Formula & Symmetry & Case & Method & Remark & Result & expt. \\
\hline
TaNbSi3C5 & P3m1 & pressurized to 3 GPa & r2SCAN+SOC & doubtful: the average over energy may be far from the value at the Fermi level itself, and can even change the other way & D(E) averaged from about 0.2 eV below to about 0.2 eV above EF 0.311 states/eV per atom & - \\
ScAl2N3 & I-4m2 & ε_[100] = -0.75%, uniaxial & PBEsol & without LO-TO splitting & highest phonon wavenumber at q = 0 (without LO–TO splitting) 749 1/cm & - \\
2H-molybdenum ditelluride & - & - & r2SCAN0 & - & calculated minimum direct band gap 2.181 eV & smallest direct gap 1.06 eV (spectroscopic ellipsometry) \\
Sc3ZnAlIn & I4/mmm & - & BEEF-vdW & - & ΔEf -0.40 eV per atom & - \\